KBS2O8 (C2) | HSE06 | net magnetic moment: 0.0 μB/atom
potassium trichloridocuprate(II) (Cmcm, orthorhombic) | r2SCAN+rVV10 | volume: 27 Å³/atom; vs measured: KCuCl3 (P21/c): volume = 24.06 Å³/atom (diffraction)
CuRhSe₂ (R3m, rhombohedral) | r²SCAN | shear modulus: 37 GPa | Young's modulus: 98 GPa
ytterbium oxide selenide (P-3m1, trigonal) | r²SCAN (remark: the magnetic order is undecided) | largest atomic moment: 0.82 μB | magnetisation: 0.25 T | size of the spin polarisation at Fermi level: 84 % | lead of parallel spins over the best other order: 4 meV per magnetic atom; vs measured: ordered moment = 1.6 μB (for Yb, 1.5 K)